Computed values

[GAM] Al3InNPAs2 in Pmm2, No. 25: volume = 20.7 Å³/atom
[r²SCAN] Sn4Hg2Se2STe3 in Pm, No. 6: volume = 30.8 Å³/atom
[PET-OMat-S (machine-learned potential)] CoNi3Mn4 in Im-3m, No. 229: volume = 12.2 Å³/atom
[PET-OMat-S (machine-learned potential)] YCuC in P42/mmc, No. 131: volume = 15.9 Å³/atom
[GGA-PBEsol] Ca2PdAuAl2Ge2 in Pm: volume = 20.9 Å³/atom
[GGA-PBEsol] MgCd2Hf3N6 in P31m, No. 157: volume = 13.1 Å³/atom
[HSE] NiAs-type MgTe in P63/mmc: volume = 26.1 Å³/atom; vs measured: MgTe (P63mc): volume = 32.42 Å³/atom (diffraction)
[HISS] RbMnBr3 (rubidium manganese bromide) in P63/mmc, No. 194 (remark: not the ground state): volume = 32.5 Å³/atom; vs measured: volume = 31.55 Å³/atom (diffraction)
[GGA-PBEsol] Ta5Ni in Cmmm, No. 65: volume = 16.5 Å³/atom
[r2SCAN+rVV10] SnI2 (tin diiodide) in C2/m, No. 12: volume = 38.4 Å³/atom
[PET-OMat-S (machine-learned potential)] Li3CeSb2 in P-3m1, No. 164: volume = 22.6 Å³/atom
[SCAN+rVV10] HoMn2Si2 in I4/mmm: volume = 15.3 Å³/atom; vs measured: volume = 15.93 Å³/atom (diffraction)
[PET-OMAD-S (machine-learned potential)] TaWMo2 in Immm: volume = 15.9 Å³/atom
[PET-OMAD-S (machine-learned potential)] Pb4SnSe3Te2 in Cm: volume = 29.9 Å³/atom
[MACE-MPA-0 (machine-learned potential)] Mn3Re3Cd2Ge4 in Cmmm, No. 65: volume = 17.7 Å³/atom
[r²SCAN] Nb5Co5RuPt in Imm2: volume = 14.5 Å³/atom